Calculated properties

Compound	Symmetry	System	measured	Method	Theoretical band gap E_g [eV]
Hg3P2	P42/nmc	-	-	HSE06	0.00
Au1 Ba1 Mg1	P4/nmm, no. 129	-	-	HSE06	0.00
ordered ScGa₀.₅Al₁.₅	R-3m, no. 166	-	-	r²SCAN+SOC	0.00
Cu2 Mg1 S1 Se3 Si1	Cm, no. 8	-1.6% biaxial strain in the (001) plane	-	SCAN+rVV10	1.41
Al6 Ni1 Ti1	C2, no. 5	-2.4% uniaxial strain along [100], other dimensions held	-	HSEsol	0.00
Cd1 Li2 S2 Se2 Si1	Cc, no. 9	-1.5% biaxial strain in the (001) plane	-	GLLB-SC	3.59
Ge1 Hf1 Mg2 O6	R3, no. 146	+1.2% uniaxial strain along [0001]	-	MN12-L	4.95
Al2B4As3PSb2	Cm	-3% uniaxial strain along [010]	-	HSE06	0.68
Ti7Te	Fm-3m	at 3 GPa	-	PBEsol	0.00
Be2CuGaTe4	I-42m	-	-	DD-r²SCANH	1.59
In5N2Sb3	Imm2	-0.8% uniaxial strain along [010]	-	LDA	0.00
Bi1 Ca2 Cd1 P1	Cmc2₁, no. 36	-2.25% uniaxial strain along [100]	-	LDA	0.00
ordered Cd₀.₂₅Hg₀.₂₅Zn₀.₅S	Fmm2, no. 42	-	-	HSE06	2.05
Ag5 Al1 Pd1	P1, no. 1	at 16 GPa	-	LDA	0.00
Ce2 Pb3 Pt4 Zn1	P-4m2, no. 115	-	-	HSE06	0.00
Co4 Ni1 Ru1	C2/m, no. 12	on the lattice of RuIrCo4	-	HSE06	0.00
As1 F5 Fr2 O1	I4mm, no. 107	-2.4% uniaxial strain along [110]	-	LDA	3.18
Ni3 Ti2 V1	R-3m, no. 166	-	-	MVS	0.00
C5H10F6N2O4S2	P21/c	-	-	r²SCAN-L	6.00
Fe4 Ga5 Mn1	P4/mmm, no. 123	-	-	v2-sregTM	0.00
C₆H₁₈Br₂N₂Pd	C2/m, no. 12	on the lattice of C6H18Cl2N2Pd	-	GLLB-SC	3.36
Ba1 Ni1 O8 S2	R-3, no. 148	-	-	PBE0	6.73
Ba2 Bi1 Ca2 S1 Sb1	I4mm, no. 107	-	-	HSE03	0.91
kesterite copper cadmium tin selenide	I-4, no. 82	-	Cu2CdSnSe4 (I-42m): band gap = 0.96 eV	HSE06	0.74
Nb1 S4 Se4 W3	Imm2, no. 44	+3% uniaxial strain along [001]	-	HSEsol	0.00
Nb2SSeTe2	P3m1	+0.5% biaxial strain in the (0001) plane	-	HSE06	0.00
Ba6MgAg	I4/mmm	-	-	HSE06	0.00
Ni2 Pd1 Sn1	P4/mmm, no. 123	-	-	TASK	0.00
In3 Rh1	Cmcm, no. 63	-	-	HSE06	0.00
Sn2ZnSSe2	Cmc21	on the lattice of Cd2ZnSSe2	-	HSE06	0.00
ordered Mg₀.₅Cd₀.₂₅Zn₀.₂₅O	P3m1, no. 156	-1.2% biaxial strain in the (0001) plane	-	HISS	3.01
Co6 Se1 Sn1 Te1	I4mm, no. 107	no spin	-	r2SCAN	0.00